Computed values

AuCuS$_{4}$ [P2/c] was studied in DFT-r2SCAN, where its cell volume per atom equals 19.0 Å³ per atom.
Ag$_{3}$In [P6$_{3}$/mmc] was studied in DFT-PBEsol, where its cell volume per atom equals 17.7 Å³ per atom. In the lab, Ag3In (Pm-3m) shows a volume of 17.79 Å³/atom (diffraction).
V$_{5}$InBC [Imm2] was studied in DFT-r2SCAN, where its cell volume per atom equals 12.4 Å³ per atom.
Sr$_{2}$RhZn [R3m] was studied in r²SCAN+D3(BJ), where its cell volume per atom equals 31.7 Å³ per atom.
CdZnGe2As4 [I-4] was studied in vdW-DF3-opt2, where its cell volume per atom equals 24.3 Å³ per atom.
A15 V3Pt [Pm-3n] was studied in MACE-MPA-0 (machine-learned potential), where its cell volume per atom equals 13.9 Å³ per atom. When V3Pt (Pm-3n) is measured, the volume is 13.89 Å³/atom (diffraction).
Within DFT-r2SCAN, InFe$_{3}$Ir$_{4}$O$_{14}$ [R$\bar{3}$m] (remark: not the ground state; doubtful) is found to have a cell volume per atom of 10.7 Å³ per atom.
Within r²SCAN+D3(BJ), Ca$_{2}$FeO$_{3}$Br [P4/nmm] (remark: not the ground state) is found to have a cell volume per atom of 15.3 Å³ per atom.
Y$_{2}$CF$_{2}$ [P$\bar{3}$m1] was studied in r²SCAN+D3(BJ), where its cell volume per atom equals 14.6 Å³ per atom.
Within DFT-PBEsol, BaAl$_{2}$Ge$_{2}$ [Fmmm] is found to have a cell volume per atom of 22.7 Å³ per atom. As measured, BaAl2Ge2 (I4/mmm) has a volume of 23.56 Å³/atom (diffraction).
Within MACE-MPA-0 (machine-learned potential), Cu$_{2}$P [Fm$\bar{3}$m] is found to have a cell volume per atom of 14.0 Å³ per atom.
BaCu2Si [Pmmn] was studied in DFT-PBEsol, where its cell volume per atom equals 20.4 Å³ per atom.
Within PET-OMat-S (machine-learned potential), GaAlBi$_{2}$ [I$\bar{4}$2d] is found to have a cell volume per atom of 33.8 Å³ per atom.
Within DFT-PBEsol, palladium (Pd) [Cmcm] is found to have a cell volume per atom of 14.6 Å³ per atom. In the lab, Pd (Fm-3m) shows a volume of 14.71 Å³/atom (diffraction).
Within DFT-PBEsol, CaZn2AlSn [F222] (remark: doubtful: it relaxed to a cell whose proportions differ from the given one's by over 8%) is found to have a cell volume per atom of 20.4 Å³ per atom.
Cu$_{4}$CdHgSi$_{2}$O$_{8}$ [Pm] was studied in DFT-r2SCAN, where its cell volume per atom equals 12.0 Å³ per atom.
Within SevenNet-0 (machine-learned potential), Ni$_{5}$PbAs [P4/mmm] is found to have a cell volume per atom of 13.5 Å³ per atom.
Ti$_{2}$TaMn$_{3}$ [P4/mmm] was studied in SevenNet-0 (machine-learned potential), where its cell volume per atom equals 13.6 Å³ per atom.
Ag$_{2}$ZnF$_{5}$ [Cmcm] was studied in r²SCAN+SOC, where its cell volume per atom equals 15.4 Å³ per atom.
Within DFT-HSE06, Sr$_{3}$FeSn$_{2}$O$_{9}$ [P$\bar{3}$m1] is found to have a cell volume per atom of 12.7 Å³ per atom.
Sc8P4Se3S [Fmm2] was studied in DFT-r2SCAN, where its cell volume per atom equals 19.3 Å³ per atom.
Pb$_{4}$Sn$_{2}$S$_{2}$Te$_{3}$Se [Cm] was studied in DFT-PBEsol, where its cell volume per atom equals 29.1 Å³ per atom.
LiBaBiCl$_{6}$ [P312] was studied in SevenNet-l3i5 (machine-learned potential), where its cell volume per atom equals 30.9 Å³ per atom.
EuAgSeF [P4/nmm] was studied in DFT-PBEsol, where its cell volume per atom equals 18.8 Å³ per atom. Experimentally, EuAgSeF (P4/nmm) has a volume of 19.89 Å³/atom (293 K, diffraction).